DFT results

In experiments on GeO2 (P3221), the volume is 13.53 Å³/atom (diffraction). rigid-ion Morse (force field) predicts that α-quartz GeO2 in P3221 has a volume of 16.6 Å³/atom.